DFT results

In experiments on AgGaO2 (Pna21), the band gap is 2.19 eV (powder). With DFT-LDA, we obtain for α-AgGaO2 (R-3m) a calculated minimum direct band gap of 2.031 eV.
In the lab, BAs (F-43m) shows a smallest direct gap of 4.12 eV (298 K, ellipsometry). Calculations on cubic BAs with HSE06@PBE yield a calculated minimum direct band gap of 4.067 eV.
With GGA-PBE, we obtain for CaRh2O4 (Fd-3m) (uniaxially strained by +3% along [111]) a calculated minimum direct band gap of 1.239 eV.
Calculations on RbKSn2O3 (R-3m) (+1% biaxial strain parallel to (0001)) with HSE06@PBE yield a calculated minimum direct band gap of 1.673 eV.
Experiment gives unstrained CsPbCl2Br (alloy, Pnma) a band gap of 2.88 eV. Calculations on CsPbCl2Br perovskite (P4/mmm) (-1.2% biaxial strain parallel to (100)) with revPBE+D3(BJ) yield a calculated minimum direct band gap of 1.926 eV.
With GW (G0W0@PBE), we obtain for Rb2S (Fm-3m) (using the K2S cell parameters) a calculated minimum direct band gap of 4.365 eV.
With PBE0, we obtain for ordered Sc0.5Al0.5N (P4/mmm) a calculated minimum direct band gap of 2.551 eV.
Calculations on Cs2PdF6 (Fm-3m) with HSE06@PBE yield a calculated minimum direct band gap of 4.589 eV.
In experiments on MgWO4 (P2/c), the optical gap is 4.17 eV (at an unstated temperature, by ultraviolet–visible spectroscopy, on a sample made by solid-state reaction). Calculations on wolframite-type MgWO4 (P2/c) with r2SCAN meta-GGA yield a calculated minimum direct band gap of 3.812 eV.
With PBE0, we obtain for SiGe7 (Pmm2) (+1% biaxial strain in the (100) plane) (remark: doubtful: the run may have ended in a false, metastable or unconverged electronic or spin state) a calculated minimum direct band gap of 0.216 eV.
With HSE06@PBE, we obtain for LiOH (P4/nmm) (+2% biaxial strain in the (001) plane, other dimensions held) a calculated minimum direct band gap of 5.994 eV.
With HSEsol, we obtain for Y2GeSiO7 (Cm) a calculated minimum direct band gap of 6.156 eV.
With GGA-PBEsol, we obtain for HfSiO4 (P2) (uniaxially strained by -2.25% along [010]) a calculated minimum direct band gap of 4.712 eV.
Measurements on unstrained SiO2 (P42/mnm) find an optical gap of 8.75 eV (single crystal, 290 K, optical absorption threshold). With PW91, we obtain for α-quartz SiO2 (P3221) (+3% uniaxial strain along [0001]) a calculated minimum direct band gap of 5.836 eV.
When BN (hexagonal (h-BN), P63/mmc) is measured, the smallest direct gap is 6.45 eV (film, doped, 300 K, photocurrent excitation spectroscopy). Calculations on BN (F-43m) (+1.2% uniaxial strain along [110]) with GW (G0W0@PBE) yield a calculated minimum direct band gap of 10.69 eV.
Calculations on SeO2 (Pmc21) (-1% biaxial strain in the (001) plane) with PBEsol+D3(BJ) yield a calculated minimum direct band gap of 3.694 eV.